DFT results

[OFR2] hexagonal Al2NiPtTi2 (space group P-6m2, No. 187): volume per atom = 14.4 Å³/atom
[AM05] Ga2AlBP4 (space group R3m): calculated Eg (direct) = 0.928 eV
[r2SCAN+D3(BJ)-ATM] tetragonal Ga3SbAs2 (space group I-4m2, No. 119): volume per atom = 24.4 Å³/atom
[WC] V6NiPt (space group Pm-3) (remark: doubtful: it includes the strain energy of another functional's geometry): formation energy = -0.29 eV/atom
[PET-OMat-S (machine-learned potential)] cubic SnCuRhMg (space group F-43m, No. 216): min. optical phonon freq. at Γ (imag. as negative) = 95.48 1/cm
[PBEsol+DMFT] VAl2 (space group Cmmm): maximum PM-phase persistent d-shell moment = 0.455 Bohr magnetons, largest instantaneous d-shell magnetic moment = 1.938 Bohr magnetons, quasiparticle mass enhancement = 1.419
[PBEsol0] tetragonal Zn3MgO4 (space group P-4m2, No. 115): calculated bandgap = 3.54 eV [experiment: Mg0.25Zn0.75O (alloy, wurtzite, P63mc): band gap 3.8 eV (film, 300 K, optical absorption)]
[evGW0@PBEsol] rhombohedral ZnGaInO4 (space group R3m, No. 160), 10 GPa: calculated bandgap = 3.61 eV [experiment: ZnGaInO4 (R-3m) at ambient pressure: band gap 3.27 eV (powder, optical gap)]
[LDA] trigonal MgSr2BaSi2O8 (space group P-3m1, No. 164): formation energy = -3.47 eV/atom
[AM05] orthorhombic AlGa3AsSbP2 (space group Pmm2, No. 25): formation energy = -0.30 eV/atom
[r2SCAN] 4H-SiC: unit cell dimension a = 3.077 Å, lattice parameter c = 10.07 Å, density = 3.225 g/cm^3, average distance from each atom to its closest neighbor = 1.884 Å, distance from silicon to the closest atom in its first coordination shell = 1.883 Å, largest Si–ligand distance in the first coordination shell = 1.894 Å [experiment: a = 3.073, c = 10.05 Å (4H), density 3.21 g/cm³ (4H)]
[r2SCAN+D3(BJ)] Al2SnSe (space group I-42d): largest normal-mode wavenumber at the simulation cell's Brillouin-zone center = 351.7 1/cm
[HSE06] tetragonal CdZr5 (space group P4/mmm, No. 123) (remark: doubtful: it includes the strain energy of another functional's geometry): formation energy = -0.02 eV/atom
[rSCAN] tetragonal In2Mg2Ba (space group I4/mmm, No. 139), keeping the BaMg2Au2 lattice: calculated bandgap = 0.00 eV
[HSE06] monoclinic Tl3Sr2BaS3Cl3 (space group Cm, No. 8), ε_biax = -1% in the (001) plane: calculated bandgap = 3.53 eV
[HSE06] Nb2Ru (space group P-3m1), at 4 GPa: volume per atom = 15.9 Å³/atom